DFT results

Crystal & Symmetry & Case & Theory & Remark & Result & expt. \\
\hline
tetragonal Ag2Lu & I4/mmm & - & revPBE+D3 & - & volume 19.4 Å³/atom & - \\
spinel ZnGa2O4 & Fd-3m & - & DFT-PBEsol & the highest of several & wavenumber of the LO mode at the zone centre 644 1/cm & - \\
cubic yttrium platinum antimonide & F-43m & - & DFT-HSE06 & - & calculated minimum vertical gap between the valence and conduction bands 0.87 eV & band gap = 0.16 eV (high-temperature resistivity) \\
orthorhombic potassium peroxide & Cmce & - & revTPSS & - & volume 19.2 Å³/atom & volume = 19.10 Å³/atom (diffraction) \\
B1 sodium bromide & - & - & r²SCAN+rVV10 & - & highest vibrational frequency at Γ including longitudinal-transverse optical splitting 213 1/cm; wavenumber of the LO mode at the zone centre 213 1/cm & zone-centre LO phonon = 209 cm⁻¹ (infrared reflectivity oscillator fit) \\
hexagonal Sn3Sc5 & P6_3/mcm & - & PET-MAD (a learned potential that was trained on r²SCAN), at its own relaxed structure and not DFT's & - & enthalpy of formation -0.78 eV per atom & - \\
orthorhombic tetrapotassium hexaniobate & Pna2_1 & - & B3LYP & - & calculated electronic band gap 4.60 eV & band gap = 3.4 eV (layered structure) \\
cubic strontium fluoride & Fm-3m & - & DFT (LDA) & - & unit cell dimension a 5.664 Å & a = 5.798 Å (298 K) \\
C15 CaAl2 & Fd-3m & - & optB86b-vdW & - & enthalpy of formation -0.38 eV per atom & formation enthalpy = -100 kJ/mol, or -0.346 eV/atom \\
B3 aluminum phosphide & - & - & vdW-DF3-opt2 & - & isotropic shear modulus 47.1 GPa; effective isotropic Young modulus Y 119 GPa; aggregate Poisson's ratio 0.266; c11 127 GPa; c12 63.8 GPa; c13 63.8 GPa & - \\
strontium hexaferrite (SrFe12O19) & - & - & HSEsol & - & calculated minimum vertical gap between the valence and conduction bands 2.94 eV & smallest direct gap = 1.7 eV \\
black orthorhombic cesium lead iodide & - & on the r2SCAN+rVV10 structure & r²SCAN+rVV10 with independent particles and HSE06's gap, where absorption reaches 1 per μm & - & calculated optical gap E_opt 2.40 eV & - \\
LaAgSb2 & P4/nmm & - & vdW-DF2 & - & volume 30.0 Å³/atom & - \\
orthorhombic Lu7CsSe11 & Cmce & - & DFT-PBEsol & - & unit cell dimension a 15.740 Å; b lattice parameter 13.725 Å; lattice parameter c 19.357 Å & a = 15.849, b = 13.858, c = 19.509 Å (293 K, diffraction, on the paper's own axes) \\
rhombohedral nickel orthotellurate & R3 & - & DFT-r2SCAN & - & unit cell dimension a 5.101 Å; lattice parameter c 13.764 Å & a = 5.106, c = 13.762 Å (295 K, X-ray powder diffraction) \\
danburite (CaSi2B2O8) & - & - & DFT (LDA) & - & enthalpy of formation -3.12 eV per atom & - \\